Computed values

FeI4 (Cmmm, #65) by r²SCAN+rVV10 (remark: doubtful: it relaxed to a cell whose proportions differ from the given one's by over 8%) → volume 34.5 Å³ per atom
AlCu2S4Tl (I-42m, #121) by HSE06 → volume 20.4 Å³ per atom
GaHf2Sb3 (P-4m2, #115), at 3 GPa by PET-MAD-S 1.6 (machine-learned potential) → volume 21.5 Å³ per atom
Ag2CuSbTe4 (I-42m, #121), +2% uniaxial strain along [100] by mBEEF → electronic density of states near the Fermi level (within about 0.2 eV) 0.378 states/eV per atom
cubic lanthanum dihydride by optPBE-vdW → electronic density of states near the Fermi level (within about 0.4 eV) 0.329 states/eV per atom, orientationally averaged unscreened plasma frequency 3.788 eV, ρ_0λ averaged over transport directions 17.40 10⁻¹⁶ Ω m²; vs measured: LaH2 (Fm-3m): plasma energy = 3.88 eV (film, ellipsometry)
defect chalcopyrite cadmium aluminum selenide (I-4, #82), on the lattice of MgAl2Se4 by GW (G₀W₀@r²SCAN) → calculated smallest direct gap 3.637 eV; vs measured: unstrained CdAl2Se4 (I-4): band gap = 2.95 eV (single crystal, 295 K, transmittance and reflectance)
1T-NbTe2 (P-3m1), -1.5% uniaxial strain along [1-100] by vdW-DF-cx → electronic density of states near the Fermi level (within about 0.2 eV) 0.683 states/eV per atom, mean magnitude of the group velocity on the Fermi surface 4.420 10⁵ m/s, strain energy 1.736 meV atom⁻¹, uniaxial stress (tension positive) -1.468 GPa
ordered Hg0.25Zn0.75Se (P3m1, #156) by PBEsol (remark: doubtful: the gap is so narrow that the bands may be inverted) → conduction-band effective mass 0.04 m₀
MoB3 (molybdenum triboride) (R-3m, #166), +2.4% biaxial strain in the (0001) plane by r2SCAN (remark: without LO-TO splitting) → highest phonon wavenumber at q = 0 (without LO–TO splitting) 867 cm^-1
cubic perovskite yttrium monoaluminate by LDA → lowest q = 0 optical phonon frequency ν_opt (minus sign if imaginary) -55.99 cm^-1
CdNaO2Rb (C2/m, #12) by MACE-MPA-0 (machine-learned potential) → lowest q = 0 optical phonon frequency ν_opt (minus sign if imaginary) 36.18 cm^-1
Ta3Tl (P4/mmm) by PBEsol → electronic density of states near the Fermi level (within about 0.2 eV) 0.517 states/eV per atom, mean magnitude of the group velocity on the Fermi surface 3.788 10⁵ m/s
AgCNO (Cmcm, #63) by rVV10 → volume 15.3 Å³ per atom
Al2RuTi (Fm-3m, #225), on the lattice of TiAgAl2 by r²SCAN+D3(BJ)-ATM → calculated electronic band gap 0.00 eV
AuBaH3 (R3m, #160) by HSE06 → volume 16.5 Å³ per atom
BiF6HgLi (P3, #143) by PBEsol → lowest q = 0 optical phonon frequency ν_opt (minus sign if imaginary) 57.38 cm^-1, average electronic part of the relative permittivity 3.479, n_∞ (orientational average) 1.865, linear birefringence (e-ray index minus o-ray index) 0.046